Calculations on SrCaSn2O6 [Fm-3m, no. 225] with DFT (PBEsol) yield a mean atomic volume of 13 Å³/atom.
With SevenNet-0 (machine-learned potential), we obtain for a nanosheet of SbNbC2 (uniaxial strain of +2.4% in the sheet plane, transverse to the shortest primitive vector) a strain energy E_s of 3.073 meV/atom and a uniaxial stress as force per unit width (positive for tension) of 1.573 N/m.
With r2SCAN meta-GGA, we obtain for La3Ti2N3O4 [Immm, no. 71] a calculated energy gap of 1.3 eV.
Calculations on VSi2 [P6_222, no. 180] (lattice fixed to that of TaSi2) with DFT-LDA yield a ⟨d_NN⟩ of 2.563 Å and an average of the 10 shortest interatomic distances from the V site of 2.676 Å.
Calculations on AgSn [P-6m2, no. 187] with PET-OMat-S (machine-learned potential) yield a heat of formation of 0.1 eV per atom.
With DFT-LDA, we obtain for Hf2P [P-62m, no. 189] (biaxial ε_∥ = +1.5%, (0001) plane) a D(E) averaged from about 0.2 eV below to about 0.2 eV above E_F of 0.825 states/eV per atom.
With DFT (PBEsol), we obtain for MgZnO2 [C2, no. 5] a cell parameter a of 4.574 Å, a cell parameter along the b axis of 13.60 Å, a lattice parameter c of 4.574 Å, a ρ_calc of 4.260 g/cm³, a ⟨d_NN⟩ of 1.970 Å and a cell angle beta (conventional cell) of 90.00 degrees.
Calculations on anatase-type ZrO2 [I4_1/amd, no. 141] (uniaxial [001] strain of +0.5%) with TASK yield a calculated energy gap of 5.2 eV. Experiment gives ZrO2 (phase not stated) a band gap of 5.8 eV (gate oxide).
Calculations on CoP [Pnma] with DFT (PBEsol) yield a heat of formation of -0.7 eV per atom. Experiment gives it a formation enthalpy of -35 kcal/mol (298 K).
With DFT (PBEsol), we obtain for WVN2 [Pmm2, no. 25] a lowest ω_opt(Γ) (< 0 if imaginary) of 217.3 cm⁻¹.
Calculations on Co2NiSn2S2 [C2/m, no. 12] (+2% axial strain along [001] at fixed cross-section) with DFT (PBEsol) yield a D(E) averaged from about 0.2 eV below to about 0.2 eV above E_F of 0.781 states/eV per atom, a strain energy E_s of 3.315 meV/atom and a uniaxial stress (+ tensile, − compressive) of 3.461 GPa.
With DFT-LDA, we obtain for MoSeTe [P-6m2, no. 187] (biaxial ε_∥ = -2%, (0001) plane) (remark: without LO-TO splitting) an ω_max(Γ) of 344 cm⁻¹.
Calculations on Mg2ScPO2 [I4/mmm] with DFT (PBEsol) yield a lowest ω_opt(Γ) (< 0 if imaginary) of -27.01 cm⁻¹.
Calculations on Al2PAs [P3m1, no. 156] (uniaxial [11-20] strain of +1%) with HSEsol yield a calculated energy gap of 1.8 eV.
Calculations on Na3LiZn2S4 [Imm2, no. 44] (at 20 GPa) with DFT (PBEsol) yield a mean atomic volume of 14 Å³/atom.
With r2SCAN meta-GGA, we obtain for CdAu3 [Pm-3m, no. 221] (remark: doubtful) a D(E) averaged from about 0.2 eV below to about 0.2 eV above E_F of 0.299 states/eV per atom and an average band velocity magnitude at E_F of 11.96 10⁵ m/s.
With r2SCAN meta-GGA, we obtain for Ba2YNbO6 [Fm-3m, no. 225] a calculated energy gap of 3.5 eV. As measured, it has a band gap of 3.8 eV (powder, diffuse reflectance).
Calculations on wurtzite CdS [P6_3mc, no. 186] (biaxial ε_∥ = +2%, (0001) plane) with MACE-MPA-0 (machine-learned potential) yield a strain energy E_s of 5.565 meV/atom and a mean in-plane stress (negative in compression) of 1.658 GPa.
Calculations on KSr2AsCl2 [P-6m2, no. 187] with DFT (PBE) yield a heat of formation of -1.7 eV per atom.
Calculations on IrNi2Cu [Pmmm] with DFT (PBEsol) yield a D(E) averaged from about 0.4 eV below to about 0.4 eV above E_F of 1.376 states/eV per atom and a largest single-site spin moment (m_max) of 0.000 μB.
With DFT (PBE), we obtain for Ca5ZnO6 [P2/m, no. 10] a mean atomic volume of 13 Å³/atom.
Calculations on K2PbGeO4 [C2, no. 5] with r2SCAN meta-GGA yield a ρ_calc of 4.975 g/cm³, a ⟨d_NN⟩ of 2.074 Å, a cell parameter a of 7.997 Å, a cell parameter along the b axis of 7.306 Å, a lattice parameter c of 5.960 Å and a cell angle beta (conventional cell) of 126.0 degrees.
Calculations on BaHfGe2Cl [Cc, no. 9] (+2.4% axial strain along [100] at fixed cross-section) with DFT (PBE) yield a D(E) averaged from about 0.2 eV below to about 0.2 eV above E_F of 0.357 states/eV per atom, a strain energy E_s of 2.422 meV/atom and a uniaxial stress (+ tensile, − compressive) of 1.197 GPa.
With DFT-LDA, we obtain for Bi2O2Se [I4/mmm, no. 139] (at 1.5 GPa) a hole effective mass m_h* harmonically averaged over directions of 0.474 m_e. Measurements on Bi2O2Se (I4/mmm) at ambient pressure find a hole mass of 2.41 m_e (single crystal, longitudinal, ARPES).
Calculations on Cu2FeGeTe4 [I-42m, no. 121] (at 4 GPa) with rVV10 yield a magnetic moment of 0.4 Bohr magnetons per atom.
With DFT-LDA, we obtain for brookite (TiO2) (biaxial ε_∥ = +2.4%, (001) plane) a calculated direct band gap of 2.227 eV. In the lab, unstrained TiO2 (brookite, Pbca) shows a band gap of 3.2 eV.
Calculations on beta-TeO3 with DFT (PBE) yield a mean atomic volume of 13 Å³/atom. Measurements on TeO3 (R-3c) find a volume of 11.27 Å³/atom (diffraction).
With rSCAN, we obtain for In4AsSb3 [P3m1, no. 156] (lattice fixed to that of Ga4AsSb3) a D(E) averaged from about 0.2 eV below to about 0.2 eV above E_F of 0.016 states/eV per atom.
With PBEsol+D3(BJ), we obtain for AlB2As3 [P-3m1, no. 164] a D(E) averaged from about 0.4 eV below to about 0.4 eV above E_F of 0.333 states/eV per atom.
With DFT (PBEsol), we obtain for WMoO6 [Pmm2] (-4.5% biaxial strain in the (001) plane) (remark: doubtful) a strain energy E_s of 72.40 meV/atom.
With MACE-MPA-0 (machine-learned potential), we obtain for RuCo [P3m1] (-2% biaxial strain in the (0001) plane) a mean atomic volume of 12 Å³/atom.
With LAK, we obtain for Mn3S2Se [I-4m2, no. 119] (AFM stacking of FM (100) layers) a magnetic moment of 0.0 Bohr magnetons per atom.